Q: What does r2SCAN meta-GGA give for Ir3Au in R-3m, no. 166 ((0001) in-plane biaxial strain of +2%) (remark: without LO-TO splitting)?
A: The highest phonon wavenumber at q = 0 (without LO–TO splitting) is 200 cm⁻¹.

Q: What does GGA-PBEsol give for NiCu3Al4 in P4/mmm, no. 123 (remark: without LO-TO splitting)?
A: The highest phonon wavenumber at q = 0 (without LO–TO splitting) is 366 cm⁻¹.

Task: estimate the PET-OMAD-S (machine-learned potential) result for MgMoN2 in P63/mmc, no. 194 (+4.5% (10-10) biaxial strain, out-of-plane dimension fixed) (remark: without LO-TO splitting).
Answer: highest phonon wavenumber at q = 0 (without LO–TO splitting) 709 cm⁻¹

Q: What does rigid-ion Morse (force field) give for ilmenite-type CaSnO3 (remark: without LO-TO splitting)?
A: The highest phonon wavenumber at q = 0 (without LO–TO splitting) is 736 cm⁻¹.

Q: What does PET-OMat-S (machine-learned potential) give for MnGe in P6/mmm, no. 191 (remark: without LO-TO splitting)?
A: The highest phonon wavenumber at q = 0 (without LO–TO splitting) is 311 cm⁻¹.

Task: estimate the GGA-PBEsol result for Ba2LaZrO6 in C2/m, no. 12 (under an applied pressure of 8 GPa) (remark: without LO-TO splitting).
Answer: highest phonon wavenumber at q = 0 (without LO–TO splitting) 721 cm⁻¹

Task: estimate the r2SCAN meta-GGA result for LaRhSi3 in I4mm, no. 107 (remark: without LO-TO splitting).
Answer: highest phonon wavenumber at q = 0 (without LO–TO splitting) 360 cm⁻¹

Q: What does MACE-MPA-0 (machine-learned potential) give for CoPtGeSi in Pmc21, no. 26 (remark: without LO-TO splitting)?
A: The highest phonon wavenumber at q = 0 (without LO–TO splitting) is 362 cm⁻¹.

Task: estimate the HSE06 hybrid DFT result for W2N in P63/mmc, no. 194 ((10-10) in-plane biaxial strain of +4.5%) (remark: without LO-TO splitting).
Answer: highest phonon wavenumber at q = 0 (without LO–TO splitting) 516 cm⁻¹

Task: estimate the HSE06+D3(BJ) result for Bi3InS6 in R3m (remark: without LO-TO splitting).
Answer: highest phonon wavenumber at q = 0 (without LO–TO splitting) 291 cm⁻¹

Q: What does HSE06 hybrid DFT give for HfTaV in Imma, no. 74 (remark: without LO-TO splitting)?
A: The highest phonon wavenumber at q = 0 (without LO–TO splitting) is 217 cm⁻¹.

Experiment gives CuI (F-43m) a highest zone-centre phonon of 133 cm⁻¹ (single crystal, 80 K, Raman).
Task: estimate the PBEsol+D3(BJ) result for CuI in P-3m1, no. 164 (remark: without LO-TO splitting).
Answer: highest phonon wavenumber at q = 0 (without LO–TO splitting) 183 cm⁻¹